Computed values

Compound  Space group  Case  Theory  E_f [eV per atom]  measured
hexagonal KCdAs (potassium cadmium arsenide)  P6_3/mmc, no. 194  -  r²SCAN  -0.54  -
triclinic Bi5Mn3Fe3O18 (bismuth manganese iron oxide)  P1, no. 1  -  r²SCAN+U  -1.55  -
tetragonal LiBaMn3N3 (lithium barium manganese nitride)  P4/nmm, no. 129  -  r²SCAN  -0.62  -
Na3ZnMnO5  P1  -  GGA-PBEsol  -1.54  -
rhombohedral Sr2N (strontium nitride)  R-3m, no. 166  -  rev-vdW-DF2  -0.68  -
Cs3GaTe3  P-62m  -  r²SCAN+rVV10  -1.07  -
orthorhombic Mn2O3 (manganese oxide)  Pbcn, no. 60  -  r²SCAN+rVV10  -2.07  Mn2O3 (cubic, Ia-3): formation enthalpy -958 kJ/mol (298 K)
KH2F2(BF4)  C2  -  GGA-PBE  -2.43  -
tetragonal Li2CrO4 (lithium chromium oxide)  I-42m, no. 121  -  GGA-PBE  -2.04  Li2CrO4 (R-3): formation enthalpy -1389 kJ/mol (298.15 K, National Bureau of Standards evaluation of thermochemical measurements)
tetragonal NiCr2O4  -  -  r²SCAN+U  -2.03  NiCr2O4 (phase not stated): formation enthalpy -328.42 kcal/mol (298 K)
rhombohedral K3Al2F9 (potassium aluminum fluoride)  R3m, no. 160  -  r²SCAN  -3.56  -
rhombohedral Ti3Nb4Co6 intermetallic  R-3m, no. 166  -  GGA-PBE  -0.30  -
rhombohedral CsSnCl3 (cesium tin chloride)  R3m, no. 160  -  r²SCAN  -1.64  -
CrFeAs  F-43m  -  r²SCAN  -0.04  -
orthorhombic Rb2K2PtSe5 (rubidium potassium platinum selenide)  Pmma, no. 51  -  r²SCAN+rVV10  -0.99  -
tetragonal YSnP2 (yttrium tin phosphide)  P4/nmm, no. 129  -  r²SCAN  -0.85  -
tetragonal CaIr2Si2 (calcium iridium silicide)  I4/mmm, no. 139  -  r²SCAN  -1.02  -
zabuyelite (Li2CO3)  C2/c, no. 15  -  r²SCAN+rVV10  -2.05  formation enthalpy -1215.9 kJ/mol (298 K)
monoclinic ordered K0.4Na1.6O  C2/m, no. 12  -  r²SCAN  -1.28  -
cubic Zr3Ru3As4 (zirconium ruthenium arsenide)  I-43d, no. 220  -  r²SCAN  -0.62  -
Cr2GaC MAX phase  P63/mmc  no spin  r²SCAN  -0.02  -
rhombohedral AgHgCl3 (silver mercury chloride)  R3c, no. 161  -  r²SCAN+rVV10  -0.74  -
hexagonal RaCO3  P6_3mc, no. 186  -  r²SCAN  -2.37  -
tetragonal CaAuGa3 intermetallic  I4mm, no. 107  -  r²SCAN  -0.56  -
rhombohedral BiAu3Br6 (bismuth gold bromide)  R-3, no. 148  -  r²SCAN+D4  -0.38  -
monoclinic GeIrS  P2_1/c, no. 14  -  r²SCAN  -0.53  -
trigonal Fe(OH)Cl  P-3m1, no. 164  -  r²SCAN+rVV10  -1.10  -
trigonal NaCu3S3 (sodium copper sulfide)  P3m1, no. 156  treated as non-magnetic  r²SCAN  -0.47  -
tetragonal Zr2Cu intermetallic  I4/mcm, no. 140  -  GGA-PBE  -0.12  Zr2Cu (I4/mmm): formation enthalpy -32.85 kJ/mol, or -0.1135 eV/atom (high-temperature calorimetry)
triclinic Li3Fe5S8 (lithium iron sulfide)  P1, no. 1  -  r²SCAN+rVV10  -0.81  -
rhombohedral Mn3Cl8 (manganese chloride)  R-3m, no. 166  -  r²SCAN+rVV10  -1.32  -
MoTc2Al2Ge4  I4mm  -  r²SCAN  -0.32  -